Simulation summary

When Y on the Ca site (YCa) (site 2 of 2) in BaSrCa₂Sn₂ (space group Pmn2₁) (substituted fraction x = 1/8) is calculated with PBEsol (remark: doubtful), the total magnetization of the cell is 0.195 Bohr magnetons and the maximum atom-resolved spin moment is 0.013 Bohr magnetons.

When a (100)-oriented surface of Sc₃AlIn₂N₆ (space group C2/m) (14.1 Å thick) is calculated with LDA, the surface energy γ is 2.15 J/m^2.

We ran r²SCAN on neutral Pd on the Si site (PdSi) (site 9 of 10) in TiCoPd₃Si₁₀ (space group Cm) (supercell size: 45 atoms, reference: pure elements) (remark: doubtful: it includes the strain energy of another functional's geometry) and found that its energy of formation is -1.38 eV.

When a sheet of r-boron nitride (space group R3m) (3-layer) is calculated with rev-vdW-DF2 (remark: doubtful), the electron affinity (EA) is 1.58 eV. As measured, BN (cubic, F-43m) has an electron affinity of -0.3 eV.

When I on the S site (IS) in NbPbS₂ (space group P6₃/mmc) (substituted fraction x = 1/16) is calculated with PW91, the density of states within about 0.4 eV of the Fermi energy is 0.293 states/eV per atom.

We ran rev-vdW-DF2 on a sheet of InGaS₂ (space group P-3m1) (3-layer) (remark: doubtful) and found that its ionisation energy is 6.01 eV.

We ran SevenNet-0+D3(BJ) (machine-learned potential) on neutral Se on the S site (SeS) (site 5 of 5) in W₄S₅Se₃ (space group P1) (supercell size: 24 atoms, reference: pure elements) and found that its energy of formation is 0.56 eV.

When AlGa₃P₄ (space group P-43m) is calculated with r2SCAN+D3(BJ), the volume is 20.3 Å^3/atom.

We ran PBEsol on Co2IrAl3 (space group P-3m1) and found that its isotropic shear modulus μ (Hill approximation) is 111.7 GPa, its Young's modulus (Voigt–Reuss–Hill average) is 284.6 GPa, its ω_max(Γ) of the simulation cell is 388.1 cm^-1, its orientationally averaged unscreened plasma frequency is 4.166 eV, its unscreened plasma energy in the basal plane is 4.176 eV and its c-axis Drude plasma frequency is 4.146 eV.

We ran LDA on a sheet of InGaSe₂ (space group R3m) (3-layer) (remark: doubtful) and found that its electron affinity (EA) is 4.80 eV.

We ran r²SCAN on a (111)-oriented surface of antifluorite sodium sulphide (space group Fm-3m) (7.5 Å thick) and found that its surface energy γ is 0.30 J/m^2.

When a (100)-oriented surface of LaIr₂Si₂ (space group I4/mmm) (6.2 Å thick) is calculated with vdW-DF-cx, the work function Φ is 3.94 eV.

When Na₄MnNiCl₈ (space group P2/m) is calculated with r²SCAN, the net spin moment is 0.50 Bohr magnetons per atom.

We ran r²SCAN on a neutral native P interstitial (Pᵢ) in AlIn₃P₄ (space group P-43m) (32-site supercell) and found that its theoretical largest eigenvalue gap in the neighborhood of the Fermi level is 0.514 eV and its theoretical HOMO-LUMO energy gap ΔEHL is 0.514 eV. When AlIn3P4 (alloy, P63mc) is measured, the band gap is 2.05 eV (nanostructure, 300 K, cathodoluminescence).

When WO₃ (tungsten(VI) oxide) (space group P4/mmm) (at a (001) biaxial strain of +2%) is calculated with PBEsol, the unit-cell parameter a is 3.884 Å and the lattice parameter c is 3.798 Å.

We ran r²SCAN on a neutral Ge vacancy (site 2 of 2) in Si4CGe3 (space group Amm2) (32-atom cell) and found that its density of states within about 0.4 eV of the Fermi energy is 0.168 states/eV per atom.

When a (11-20)-oriented surface of Ga₂PAs (space group P3m1) (7.8 Å thick) is calculated with HSE06@PBE, the ionisation energy is 5.72 eV.

When a (11-20)-oriented surface of MgCd₂SeTe₂ (space group P3m1) (8.9 Å thick) is calculated with PBEsol+D3, the electron affinity (EA) is 3.84 eV.

When a (100) film of ZrTiSi₂ (ca. 10 Å thick, in the ordered crystal's own setting, outermost Zr sites occupied by Nb) is calculated with PBEsol, the work function Φ is 4.06 eV.

We ran rSCAN on Cu₄Zn (space group I4/m) and found that its density of states within about 0.2 eV of the Fermi energy is 0.277 states/eV per atom.

When TiSi3O8 (space group C222) is calculated with r²SCAN, the theoretical band-gap energy is 3.48 eV.

When a sheet of HfVS₄ (space group C2/m) (2-layer) is calculated with PBEsol, the net spin moment is 0.17 Bohr magnetons per atom.

We ran r²SCAN on the (001) surface of Ti (space group Fm-3m) (18.3 Å film) and found that its surface energy γ is 1.78 J/m^2. In experiments on Ti (phase not stated), the mean surface energy is 1.69 J/m² (solid-vapor, at the melting point).

We ran LDA on KRbTa₂O₆ (space group C2/m) (remark: doubtful: it includes the strain energy of another functional's geometry) and found that its ΔH_mix relative to RbTaO₃ (C2/m) and KTaO₃ (C2/m) is -2.076 meV/atom.

We ran PBEsol on Pd substituting for Cu (site 2 of 2) in Cu4InGa3O8 (space group P2/m) (12.5% Pd) and found that its total magnetization of the cell is 0.907 Bohr magnetons and its maximum atom-resolved spin moment is 0.253 Bohr magnetons.

When a sheet of SnGeO₂ is calculated with PET-OMAD-S (machine-learned potential) (remark: doubtful: the cell and its end members may not have kept one structure), the ΔE_mix vs. isostructural 2D SnO and 2D GeO is -10.95 meV/atom.

We ran PBE on MgCd₂ZnTe₄ (space group Cm) and found that its volume is 34.1 Å^3/atom.

When CuAlTi2O6 (space group R3) is calculated with r²SCAN, the theoretical largest eigenvalue gap in the neighborhood of the Fermi level is 1.122 eV and the theoretical HOMO-LUMO energy gap ΔEHL is 1.122 eV.

When Ta₂PdSe₆ (space group C2/m) is calculated with rev-vdW-DF2, the theoretical band-gap energy is 0.00 eV. Measurements on Ta2PdSe6 (C2/m) find a band gap of 0 eV (a metal, no gap).

We ran LDA on a neutral Te vacancy in Mo2SSe2Te (space group P21/m) (24-atom cell, from the pure elements) (remark: doubtful: it includes the strain energy of another functional's geometry) and found that its energy of formation is 2.50 eV.

When a sheet of PtTe (space group R-3m) (1-layer slab) is calculated with rev-vdW-DF2, the work function Φ is 4.84 eV.

We ran PBEsol on a (101)-oriented surface of tetragonal Ba-122 (space group I4/mmm) (7.6 Å thick) (remark: doubtful) and found that its work function Φ is 3.21 eV. As measured, BaFe2As2 (122-type iron arsenide, I4/mmm) has a work function of 1.8 eV ((001) face, photoemission spectroscopy).